{"formula": "Mg8Pt2Bi3", "sg": "Cmmm", "case": "neutral Bi vacancy (11-fold site), 26-atom cell", "xc": "DFT-PBEsol", "D(E) averaged from about 0.4 eV below to about 0.4 eV above EF [states/eV per atom]": 0.346}
{"formula": "monoclinic Tl₂ScLaSe₄", "sg": "P2/m, No. 10", "case": "Hf_Sc center, 1/4 substitution", "xc": "DFT-r2SCAN", "a [Å]": 7.258, "cell length b [Å]": 4.151, "length of lattice vector c [Å]": 8.101, "⟨d⟩ from the doped site to its 6 NNs [Å]": 2.723, "relative change in volume per atom [%]": -0.234}
{"formula": "rhombohedral CaSb(11-20) surface", "sg": "R3m, No. 160", "case": "film thickness 4.8 Å", "xc": "DFT-r2SCAN", "average nearest-neighbor distance [Å]": 2.969, "film thickness (nucleus to nucleus) [Å]": 2.989, "shortest interatomic distance d_min [Å]": 2.923}
{"formula": "Sc3InS6", "sg": "R3", "case": "As substituting for S (site 2 of 2), 1 in 24", "xc": "DFT-r2SCAN", "ΔE_sub [eV]": 2.7}
{"formula": "cubic Al₄Sc₃LaO₁₂", "sg": "Im-3m, No. 229", "xc": "DFT-r2SCAN", "heat of formation [eV atom⁻¹]": -3.3}
{"formula": "Ga3AlSb4", "sg": "C2221", "case": "Ge substituting for Sb (next to 4 Ga), 1 in 16", "xc": "r²SCAN+SOC", "remark": "doubtful: it includes the strain energy of another functional's geometry", "ΔE_sub [eV]": 0.6}
{"formula": "monoclinic Ni₂Pt₃Ti₅Ge₅", "sg": "C2, No. 5", "case": "P_Ge center (site 1 of 3), 1/10 substitution", "xc": "DFT-HSE06", "ΔE_sub [eV]": 0.2}
{"formula": "monoclinic BaSiSe₃(001) surface", "sg": "C2/m, No. 12", "case": "film thickness 21.3 Å", "xc": "DFT-HSE06", "calculated minimum direct energy gap [eV]": 3.166}
{"formula": "cubic Nb₃CaBa₄O₁₂", "sg": "Im-3m, No. 229", "case": "Ta_Nb center, 1/6 substitution", "xc": "DFT-PBEsol", "ΔE_sub [eV]": -0.4}
{"formula": "tetragonal AlTiN(100) surface", "sg": "I-4m2, No. 119", "case": "film thickness 6.2 Å", "xc": "HSEsol", "remark": "doubtful: it includes the strain energy of another functional's geometry", "surface energy [J m⁻²]": 1.3}
{"formula": "trigonal Pt₃TaSe₈", "sg": "P-3m1, No. 164", "case": "Cl_Se center (site 2 of 4), 1/24 substitution", "xc": "PET-OMat-S (machine-learned potential)", "remark": "doubtful: it includes the strain energy of another functional's geometry", "ΔE_sub [eV]": 0.1}
{"formula": "hexagonal Al₃Ti₄(0001) surface", "sg": "P6₃/m, No. 176", "case": "film thickness 9.0 Å", "xc": "DFT-PBEsol", "D(E) averaged from about 0.2 eV below to about 0.2 eV above EF [states/eV per atom]": 1.128}
{"formula": "orthorhombic NiCoFe(001) surface", "sg": "Pnma, No. 62", "case": "film thickness 11.2 Å", "xc": "DFT-HSE06", "remark": "doubtful: it includes the strain energy of another functional's geometry", "surface energy [J m⁻²]": 1.5}
{"formula": "KIrSe2", "sg": "R-3m", "case": "(11-20) surface, 11.6 Å film", "xc": "DFT (LDA)", "remark": "doubtful: it includes the strain energy of another functional's geometry", "surface energy [J m⁻²]": 1.0}
{"formula": "monoclinic IrCs₃F₆", "sg": "C2/m, No. 12", "case": "neutral V_Cs center (9-fold site), 30-atom supercell, elemental reference states", "xc": "SevenNet-l3i5 (machine-learned potential)", "ΔEf [eV]": 2.3}
{"formula": "tetragonal CuNiV₂(110) surface", "sg": "P4/mmm, No. 123", "case": "film thickness 7.0 Å", "xc": "DFT-PBEsol", "surface energy [J m⁻²]": 2.7}
{"formula": "Mg2Cd3S4Se", "sg": "R3m", "xc": "DFT-PBEsol", "calculated widest band gap in the vicinity of the Fermi level [eV]": 1.114, "calculated energy of the lowest unoccupied state relative to the highest occupied state [eV]": 1.114}
{"formula": "rhombohedral RuCaO₃", "sg": "R-3c, No. 167", "xc": "DFT-r2SCAN", "D(E) averaged from about 0.2 eV below to about 0.2 eV above EF [states/eV per atom]": 0.296, "spin polarisation near the Fermi level [%]": -99.93}
{"formula": "trigonal Sn₂Ag₅Pd(11-20) surface", "sg": "P3m1, No. 156", "case": "film thickness 7.7 Å", "xc": "DFT-PBEsol", "remark": "doubtful", "D(E) averaged from about 0.2 eV below to about 0.2 eV above EF [states/eV per atom]": 0.368}
{"formula": "orthorhombic Ir₄FeRu", "sg": "Pmmm, No. 47", "case": "neutral V_Ir center (next to 1 Fe, 7 Ir and 4 Ru), calculated in a cell of 36 atoms", "xc": "HSE03", "remark": "doubtful", "total spin magnetic moment of the cell [μ_B]": 20.04}
{"formula": "SrCa3Zn2", "sg": "P4mm", "xc": "BLYP", "remark": "doubtful: it includes the strain energy of another functional's geometry", "heat of formation [eV atom⁻¹]": -0.2}
{"formula": "tetragonal AgLuTe₂(100) surface", "sg": "P-42₁m, No. 113", "case": "film thickness 10.3 Å", "xc": "HISS", "VBM depth below vacuum [eV]": 6.1}
{"formula": "trigonal HgBr₂", "sg": "P-3m1, No. 164", "case": "two-dimensional (2D) nanosheet, N = 4 layers", "xc": "HSE06+D3", "conduction band minimum below the vacuum level [eV]": 4.9}
{"formula": "monoclinic Cd₄MgSe₂Te₃", "sg": "Cm, No. 8", "case": "neutral V_Se center (site 2 of 2), calculated in a cell of 30 atoms", "xc": "DFT-r2SCAN", "average nearest-neighbor outward relaxation at the defect site [Å]": -0.238, "maximum host-atom displacement [Å]": 0.784}
{"formula": "orthorhombic Mo₆WTa₅", "sg": "Immm, No. 71", "xc": "EAM (force field)", "shear modulus (VRH average) [GPa]": 95.31, "Young's modulus (Voigt–Reuss–Hill average) [GPa]": 251.2, "polycrystalline Poisson's ratio ν (Hill average)": 0.318, "polycrystalline longitudinal sound velocity [km/s]": 5.070, "aggregate shear-wave velocity VS [km/s]": 2.619, "Debye temperature (elastic) [K]": 342.4}
{"formula": "Pt4Ni4Ga", "case": "(100) film, about 8 Å thick (on the ordered crystal's own axes), with Co for the outermost Ni", "xc": "DFT-PBEsol", "D(E) averaged from about 0.2 eV below to about 0.2 eV above EF [states/eV per atom]": 1.285, "spin polarisation near the Fermi level [%]": -57.63, "maximum local spin moment [μ_B]": 1.838}
{"formula": "tetragonal Ni₅Co(101) surface", "sg": "P4/mmm, No. 123", "case": "film thickness 9.5 Å", "xc": "CHGNet 0.3.0 (machine-learned potential)", "surface energy [J m⁻²]": 2.0}
{"formula": "chalcopyrite GaCuSe₂", "experiment": "volume = 21.76 Å³/atom (293 K, diffraction)", "xc": "PBEsol+D3", "volume per atom [Å³/atom]": 22}
{"formula": "rhombohedral Y₃La₅S₈", "sg": "R-3m, No. 166", "case": "Sr_La center (site 1 of 3), 1/10 substitution", "xc": "DFT-PBEsol", "ΔE_sub [eV]": 0.3}
{"formula": "rhombohedral GaRuSr₂", "sg": "R3m, No. 160", "xc": "DFT-HSE06", "bulk modulus K [GPa]": 26}
{"formula": "Pb2CdS2Se", "sg": "I4/mmm", "case": "P substituting for S, 10% P", "xc": "DFT-PBEsol", "D(E) averaged from about 0.4 eV below to about 0.4 eV above EF [states/eV per atom]": 0.218}
{"formula": "rhombohedral V₄C₃(10-11) surface", "sg": "R-3m, No. 166", "case": "film thickness 12.5 Å", "xc": "DFT-HSE06", "work function Φ [eV]": 4.8}